Computed values

Crystal & Space group & System & Functional & Remark & Result & observed \\
\hline
Mg2AsCl & R3m & - & HSEsol & - & computed E$_g$^dir 0.542 eV & - \\
NbWSSe3 & P3m1 & - & rev-vdW-DF2 & - & formation enthalpy -0.78 eV/atom & - \\
HgPSe3 & C2/m & +2% biaxial strain in the (001) plane & PBE+D3(BJ) & - & ΔE vs. the undeformed cell 4.947 meV per atom; avg. in-plane stress (+ = tension) 1.527 GPa & - \\
Y$_2$ScInN$_4$ & Pmmm & - & PBE & doubtful & one-third of the trace of the high-frequency dielectric tensor 10.89; direction-averaged n(0) 3.300 & - \\
O3-potassium chromium disulfide & - & antiferromagnetic order between adjacent (10$\bar{1}$1) planes & WC & doubtful: it includes the strain energy of another functional's geometry & energy referenced to the state obtained from a ferromagnetic (FM) initial guess 46.90 meV per Cr atom & - \\
ZnSn$_2$GeO$_4$ & Cm & (100) biaxial strain, ε = +1.2% & PBE & - & ΔE vs. the undeformed cell 1.502 meV per atom; avg. in-plane stress (+ = tension) 1.350 GPa & - \\
Fe$_3$CoB$_4$ & Imm2 & +0.5% axial strain in the [100] direction & SCAN & - & magnetization M 0.60 Bohr magnetons per atom & - \\
Ta$_2$WRu$_9$ & P4/mmm & (001) biaxial strain, ε = +1% & PBEsol & - & atomic volume 14.3 Å³/atom & - \\
TlScS$_2$ & P6$_3$/mmc & under biaxial strain of +2% in the (0001) plane, other dimensions fixed & PBEsol & - & mean nearest-neighbour distance 2.744 angstrom; shortest Sc–neighbor distance in the first coordination shell 2.601 angstrom; largest Sc–ligand distance in the first coordination shell 2.601 angstrom & - \\
Mg$_2$CdZnO$_4$ & P3m1 & P3m1 site ordering, fraction of unlike pairs = 20% & PBEsol & - & computed E$_{gap}$ 0.76 eV & - \\
Be5ZnO6 & Cm & +2% biaxial strain in the (001) plane, other dimensions held & PBE & - & computed E$_{gap}$ 3.92 eV & - \\
zinc metavanadate & C2 & - & PBEsol & doubtful & electron effective mass m* 3.55 m_0 & - \\
aluminum nitride & P6$_3$/mmc & under an applied pressure of 3 GPa & SCAN & - & computed E$_g$^dir 3.190 eV & AlN (F-43m): smallest direct gap = 5.93 eV (film, spectroscopic ellipsometry) \\
Sn$_2$CGe & R3m & +2% strain along the [1$\bar{1}$00] axis, no transverse cell relaxation & PBEsol & - & mean nearest-neighbour distance 2.324 angstrom; shortest Sn–neighbor distance in the first coordination shell 2.201 angstrom; largest Sn–ligand distance in the first coordination shell 2.371 angstrom & - \\
Co$_3$NiSi$_8$ & I4/mmm & +1.5% strain along the [110] axis, no transverse cell relaxation & GFN1-xTB (tight binding) & - & ΔE vs. the undeformed cell 1.972 meV per atom; uniaxial normal stress (compression negative) 2.901 GPa & - \\
Ga3PAs2 & P3m1 & -2% uniaxial strain along [1-100] & PBEsol & - & atomic volume 21.5 Å³/atom & - \\
Cs$_2$PbO$_3$ & Cmc2$_1$ & under an applied pressure of 1 GPa & PET-MAD-S 1.6 (machine-learned potential) & doubtful & atomic volume 22.1 Å³/atom & - \\
In3PAsSb & Cm & +1.5% uniaxial strain along [100] & PBEsol & - & atomic volume 29.2 Å³/atom & - \\
zinc-blende germanium carbide & F$\bar{4}$3m & (001) biaxial strain, ε = -2% & HSE06@PBE & - & computed E$_g$^dir 4.782 eV & - \\
CsCl-type CsBr & Pm-3m & - & GW (G₀W₀@PBE) & - & computed E$_{gap}$ 6.38 eV & band gap = 7.18 eV \\
GaB5N4P2 & Amm2 & - & r2SCAN+D3(BJ) & - & computed E$_{gap}$ 0.46 eV & - \\
hafnium titanate & R$\bar{3}$m & - & PBEsol & - & electron effective mass m* 0.96 m_0 & - \\
WTiMo2Te8 & Cm & +1% biaxial strain in the (100) plane & rev-vdW-DF2 & - & atomic volume 25.8 Å³/atom & - \\
Cu$_3$VSeS$_3$ & R3m & (0001) biaxial strain, ε = +0.75% & r2SCAN & - & atomic volume 20.2 Å³/atom & - \\
MnFe & Pm$\bar{3}$m & +3% strain along the [111] axis, no transverse cell relaxation & LDA & - & magnetization M 1.51 Bohr magnetons per atom & - \\
BaCuGaP$_2$ & I$\bar{4}$m2 & +0.5% axial strain in the [100] direction & PBE & doubtful & D(E) averaged from about 0.2 eV below to about 0.2 eV above E$_F$ 0.104 states/eV per atom & - \\
SrCaHf2O6 & P4/mmm & - & LDA & - & computed E$_{gap}$ 3.65 eV & - \\
Ag$_2$InSn & P4/mmm & (001) biaxial strain, ε = +3% & PBE+SOC & - & computed E$_{gap}$ 0.00 eV & - \\
Pd$_3$Cu & Cmmm & (001) biaxial strain, ε = +0.8% & PBEsol & - & D(E) averaged from about 0.2 eV below to about 0.2 eV above E$_F$ 1.124 states/eV per atom; average v$_F$ 3.335 10⁵ m/s; avg. in-plane stress (+ = tension) 2.506 GPa & - \\
ScAlN$_2$ & P$\bar{6}$m2 & with the lattice vectors of InAlN$_2$ & PBEsol & - & computed E$_g$^dir 1.358 eV & - \\
Pb$_3$P$_2$As$_4$I$_4$ & P3m1 & - & PET-OMAD-S (machine-learned potential) & - & formation enthalpy 0.18 eV/atom & - \\
NbMoSe$_2$S$_2$ & P3m1 & P3m1 site ordering, fraction of unlike pairs = 20% & PBE+D3(BJ) & - & formation enthalpy -0.92 eV/atom & - \\